Computed values

Crystal  Space group  Case  Functional  Remark  Result  measured
CdYPd  P-62m, No. 189  -  LDA  doubtful: it includes the strain energy of another functional's geometry  formation enthalpy -0.73 eV atom⁻¹  -
HfSSe  P3m1  -  PBE+D3(BJ)  -  atomic volume 22.9 Å³/atom  -
Pb2SiN2Cl2  C2/m, No. 12  at 2 GPa  revPBE  -  calculated smallest valence-to-conduction band gap at the same k-point 2.360 eV  -
Sn3PbO4  -  2D form, uniaxial strain of -1.6% in the sheet plane, transverse to the shortest primitive vector  rSCAN  doubtful  CBM depth below vacuum 2.82 eV  -
InAg3  Fm-3m, No. 225  cell parameters taken from InSn3  WC  -  D(E) averaged from about 0.2 eV below to about 0.2 eV above E_F 0.377 states/eV per atom  -
AgInFe2Te4  I-42m, No. 121  under biaxial strain of -1.5% in the (001) plane  MACE-MPA-0 (machine-learned potential)  -  atomic volume 31.0 Å³/atom  -
Ga2AlN3  P3m1  +1% biaxial strain in the (0001) plane  PBE  -  calculated VBM–CBM gap 2.07 eV  Ga2AlN3 (alloy, P63mc): band gap 4.09 eV (film, photoluminescence peak)
Sr2HfTiO6  Amm2  +1.5% biaxial strain in the (001) plane, other dimensions held  MACE-MPA-0 (machine-learned potential)  -  E(ε) − E(0) 6.512 meV/atom; average in-plane normal stress (+ tensile, − compressive) 4.994 GPa  -
ordered Ta0.2Nb0.8N  R-3m, No. 166  at 3 GPa  PET-OMAD-S (machine-learned potential)  -  atomic volume 10.4 Å³/atom  -
lanthanum yttrium oxide  P3m1, No. 156  -  SevenNet-l3i5 (machine-learned potential)  -  lowest zone-center optical phonon frequency (negative if imaginary) 109.1 cm⁻¹  -
WPb2  P6222, No. 180  at 1 GPa  PBE  -  D(E) averaged from about 0.2 eV below to about 0.2 eV above E_F 0.683 states/eV per atom  -
ordered In0.5Al0.5N  P3m1, No. 156  [1-100] axis strained uniaxially by +2.25%  PBEsol  -  harmonic mean of the directional hole effective masses 0.390 m₀; E(ε) − E(0) 4.015 meV/atom; uniaxial stress (+ tensile, − compressive) 4.639 GPa  -